* MgGeN2 (P3m1): DFT-PBEsol atomic volume 12.0 A^3/atom
* tetragonal PbTiO3 (P4mm), ε_biax = +1% in the (001) plane: DFT-PBEsol (remark: without LO-TO splitting) top zone-centre optical mode 619 cm⁻¹; vs observed: unstrained PbTiO3 (tetragonal perovskite, P4mm): highest zone-centre phonon = 626.8 cm⁻¹ (ceramic, 300 K, unpolarised Raman)
* tetragonal TiAgCuRu (P4mm): DFT-r2SCAN theoretical band gap Eg 0.00 eV
* KLiS (P4/nmm): DFT-PBEsol G_Hill 19.12 GPa, VRH-averaged elastic modulus E 47.45 GPa, elastic stiffness constant C11 61.88 GPa, elastic stiffness constant C12 12.31 GPa, elastic stiffness constant C13 20.37 GPa, elastic stiffness constant C33 45.75 GPa
* cubic Ag3OI (Pm-3m): PBEsol+D3(BJ) enthalpy of formation -0.09 eV atom⁻¹
* zincblende CdS (F-43m): DFT (LDA) theoretical band gap Eg 0.95 eV; vs observed: band gap = 2.4 eV (sphalerite)
* trigonal YScGaN3 (P3m1): DFT-PBEsol elastic stiffness constant C13 100.1 GPa, elastic stiffness constant C33 377.9 GPa, elastic stiffness constant C44 79.09 GPa, Poisson's ratio (Hill) 0.320, longitudinal acoustic velocity (polycrystalline average) 7.171 km s⁻¹, aggregate shear-wave velocity VS 3.693 km s⁻¹
* tetragonal Hf3TiH8 (I4/mmm): PET-OMAD-S (machine-learned potential) atomic volume 8.1 A^3/atom
* cubic TiWIrAl (F-43m): DFT-PBEsol atomic volume 14.5 A^3/atom
* cubic AuY (Pm-3m), in the unit cell of MgY: PBE+SOC average DOS within approximately ±0.2 eV of the Fermi level 0.621 states/eV per atom, average Fermi velocity 5.493 10⁵ m/s
* rocksalt HfN (Fm-3m), 4.5 GPa: DFT-PBEsol electron MFP at 300 K 6.394 nm
* L12 ScAl3: DFT-PBEsol λep 0.193, electron MFP at 300 K 22.21 nm